Calculated properties

Formula; Symmetry; System; Method; Remark; Result; measured
CaPbZr₂O₆; P4/mmm; -; SevenNet-0 (machine-learned potential); -; cell volume per atom 14.6 Å³/atom; -
WMo₃Te₈; Imm2; +0.5% uniaxial strain along [001]; optB88-vdW; -; calculated VBM–CBM gap 0.73 eV; -
SrCaTi₂O₆; P4/mmm; -; LAK; doubtful; direction-averaged hole mass m_h (harmonic mean) 1.170 m₀; -
CsNiCl₃; P6₃/mmc; -; r2SCAN; -; cell volume per atom 26.7 Å³/atom; volume = 25.93 Å³/atom (100 K, diffraction)
In₄O₃; P2₁/m; -; LDA; -; cell volume per atom 16.3 Å³/atom; -
InAlO₃; Pm3̄m; -; PBE; -; bulk modulus B 180 GPa; -
CoNiTi2O6; R3; +1.2% uniaxial strain along [0001]; PET-OMat-S (machine-learned potential); not the ground state; "energy difference ΔE with respect to the unstrained lattice 0.919 meV atom⁻¹; stress along the uniaxial loading direction (positive for tension) 2.312 GPa"; -
Mg₃SeTe₂; Imm2; +1.5% biaxial strain in the (010) plane; r2SCAN; -; "energy difference ΔE with respect to the unstrained lattice 3.003 meV atom⁻¹; average in-plane normal stress (+ tensile, − compressive) 1.045 GPa"; -
Ce2Cl3Br3; Pm; -3.6% uniaxial strain along [010]; PBE; -; "unit-cell edge length a 7.859 Å; lattice parameter b 4.156 Å; unit cell dimension c 8.177 Å; mass per unit volume 4.426 g/cm³; mean nearest-neighbour (NN) spacing 2.922 Å; d_min(Cl–first shell) 2.854 Å"; -
HfTa₃Si₃Ge; Pm; -; MACE-MPA-0 (machine-learned potential); -; heat of formation -0.45 eV atom⁻¹; -
Ti3Ag; Pm-3n; -; rVV10; -; cell volume per atom 17.1 Å³/atom; Ti3Ag (P4/mmm): volume = 17.31 Å³/atom (diffraction)
K2NaCl3; P3m1; P3m1 order with 33% unlike pairs; PBE; -; calculated VBM–CBM gap 4.95 eV; -
LiAg₂; P6/mmm; -; PET-OMat-S (machine-learned potential); -; lowest q = 0 optical phonon frequency ν_opt (minus sign if imaginary) -53.51 cm⁻¹; -
HfSiC₂; P6₃mc; -; PBEsol; -; "elastic stiffness c13 127.8 GPa; elastic stiffness c33 266.2 GPa; elastic stiffness c44 29.95 GPa; Poisson's ratio ν_H in the Hill approximation 0.354; polycrystalline longitudinal elastic wave velocity v_l 5.809 km/s; aggregate shear-wave velocity V_S 2.763 km/s"; -
KRbCu₂F₆; Fm3̄m; -; PET-OMat-S (machine-learned potential); -; "polycrystalline longitudinal elastic wave velocity v_l 5.083 km/s; aggregate shear-wave velocity V_S 2.689 km/s; elastic Debye temperature θ_D 372.6 K"; -
diamond (C); -; -1.5% biaxial strain in the (111) plane; PBE; -; "lowest q = 0 optical phonon frequency ν_opt (minus sign if imaginary) 1299 cm⁻¹; direction-averaged optical dielectric constant 5.820; directionally averaged long-wavelength refractive index 2.412; signed birefringence (n_ε − n_ω) 0.039"; "unstrained C (diamond, Fd-3m): electronic permittivity = 5.7 (from n squared), refractive index = 2.4 (visible); unstrained C (graphite, P63/mmc): size of the birefringence = 0.5 (single crystal)"